| Crystal | Symmetry | System | Theory | Volume per atom [Å^3/atom] | expt. |
|---|---|---|---|---|---|
| ScNi2Al | P6_3/mmc | - | HSE06 | 14.4 | - |
| TiGeN2O | Cc | - | PBEsol+U | 15.6 | - |
| Ba2ScAgO4 | P4/mmm | - | r2SCAN | 17.9 | - |
| B2NP | P3m1 | - | HSE06 | 8.7 | - |
| InAlGaP3 | Cc | - | SCAN+rVV10 | 21.8 | - |
| Ba2SrNa | Pmmm | - | PBEsol | 51.9 | - |
| V2Zn5Pt | C222 | - | PBEsol | 13.8 | - |
| rock-salt GaN | Fm-3m | +3% biaxial strain in the (110) plane | PBEsol | 9.9 | unstrained GaN (P63mc): volume = 11.52 Å³/atom (diffraction) |
| Rb2CaMgSb2 | P-4m2 | - | PBEsol | 36.3 | - |
| hexagonal Y2O2S | P-3m1 | - | PBEsol | 16.0 | - |
| KLaO2 | P6_3/mmc | - | r2SCAN+D3(BJ)-ATM | 18.5 | KLaO2 (R-3m): volume = 18.49 Å³/atom (diffraction) |
| AgSeO3 | P2_1/m | +1.5% biaxial strain parallel to (001) | PBEsol | 12.4 | - |
| InGa2Al2As5 | I-4m2 | - | r2SCAN | 23.9 | - |
| ordered VNi2Al1.5Ga1.5 | I4/mmm | - | rVV10 | 13.0 | - |
| ZrWIr6 | P4/mmm | - | PET-OMat-S (machine-learned potential) | 15.3 | - |
| Ga2AlB2N5 | R3m | - | HSE06 | 8.9 | - |